First-principles data

LiCu2BeAlTe4 (Pnma) was studied in DFT (r2SCAN), where its V/N equals 23.3 Å³/atom.
Within DFT (r2SCAN), Sc₂₃TaSe₂₄S₂₄ (No. 1) is found to have a V/N of 21.2 Å³/atom.
YbNiInGa (Pnma) was studied in DFT (r2SCAN), where its V/N equals 18.9 Å³/atom.
Ni₉Zn₂SbN₃ (No. 123) was studied in DFT (r2SCAN), where its V/N equals 10.8 Å³/atom.
Within r2SCAN+rVV10, ordered CaTe₀.₂₅S₀.₇₅ (No. 11) is found to have a V/N of 24.9 Å³/atom.
Within DFT (r2SCAN), Ca₃AlAs₃ (No. 62) is found to have a V/N of 24.6 Å³/atom.
BiIn₂AsO₆ (No. 146) was studied in HSEsol, where its V/N equals 16.1 Å³/atom.
Within DFT (r2SCAN), GeAs₂O₇ (No. 14) is found to have a V/N of 15.1 Å³/atom.
Ba2Co2O5 (Imma) was studied in r2SCAN+U, where its V/N equals 14.3 Å³/atom.
InTa3S6 (R32) was studied in r2SCAN+rVV10, where its V/N equals 20.8 Å³/atom.
Zr16Al4C13S7 (P3m1) was studied in DFT (r2SCAN), where its V/N equals 14.7 Å³/atom.
FeZr₄Ru₃Te₄ (No. 6) was studied in r2SCAN+rVV10, where its V/N equals 18.5 Å³/atom.
Sr₂Bi₂O₂Se₃ (No. 12) was studied in DFT (r2SCAN), where its V/N equals 24.8 Å³/atom. Experiment gives Sr2Bi2O2Se3 (P21/c) a volume of 24.33 Å³/atom (295 K, diffraction).
TlLa8Ga15O36 (Pm) was studied in r2SCANh, where its V/N equals 13.4 Å³/atom.
Within DFT-PBEsol, La₃Mg₃Ni₂Ag (No. 189) is found to have a V/N of 22.5 Å³/atom.
Within DFT (r2SCAN), ordered Hf₀.₅Zr₀.₅C (No. 123) is found to have a V/N of 12.8 Å³/atom.
LiSrP (P63/mmc) was studied in hybrid DFT (HSE06), where its V/N equals 22.1 Å³/atom.
Within DFT (r2SCAN), Sc₂TaAlC₂ (No. 194) is found to have a V/N of 14.8 Å³/atom.
Within DFT (r2SCAN), ordered ScHf₀.₅Ti₀.₅Ir₂ (No. 71) is found to have a V/N of 16.4 Å³/atom.
Within hybrid DFT (HSE06), SrLa₂Y₂Al₂SiO₁₂ (No. 142) is found to have a V/N of 13.5 Å³/atom.
CuCd₂₆Se₂₆At (No. 216) was studied in HSEsol, where its V/N equals 28.0 Å³/atom.
Sr₆Cu₇Mn₄O₁₀S₆ (No. 35) was studied in DFT (r2SCAN), where its V/N equals 14.5 Å³/atom.
Within DFT (r2SCAN), Ti₂GeO₆ (No. 150) is found to have a V/N of 10.0 Å³/atom.
ZrNb₂Bi (No. 129) was studied in DFT (r2SCAN), where its V/N equals 22.9 Å³/atom.